Simulation summary

We ran r2SCAN meta-GGA on Sc5ZrN4 (C2/m) and found that its ΔE_f is -1.71 eV per atom.
When β-Mo2N is calculated with r2SCAN meta-GGA, the ΔE_f is -0.32 eV per atom. When it is measured, the formation enthalpy is -81.9 kJ/mol (at 298 K, by combustion calorimetry).
When Sc5GeTe4 (R-3m) is calculated with r²SCAN+rVV10, the ΔE_f is -1.26 eV per atom.
When Ba2Ga3Ge (Fmmm) is calculated with r2SCAN meta-GGA, the ΔE_f is -0.64 eV per atom.
When Ti3AlC4 (Pm-3m) is calculated with r2SCAN meta-GGA, the ΔE_f is -0.55 eV per atom.
We ran r2SCAN meta-GGA on VRh2 (Cmcm) and found that its ΔE_f is -0.36 eV per atom.
When L10 TiGa (P4/mmm) is calculated with r2SCAN meta-GGA, the ΔE_f is -0.53 eV per atom.
When Sc5O2 (C2/c) is calculated with r2SCAN meta-GGA, the ΔE_f is -1.79 eV per atom.
We ran r2SCAN meta-GGA on CuZn3 (P63/mmc) and found that its ΔE_f is -0.09 eV per atom. As measured, CuZn3 (phase not stated) has a formation enthalpy of -30.1 kJ/mol (298 K).
We ran r2SCAN meta-GGA on chalcopyrite MgGeP2 and found that its ΔE_f is -0.40 eV per atom.
We ran r2SCAN meta-GGA on Ba3Mo2O9 (R-3m) and found that its ΔE_f is -2.79 eV per atom.
When cubic perovskite BaNbO3 (Pm-3m) is calculated with r2SCAN meta-GGA, the ΔE_f is -3.12 eV per atom.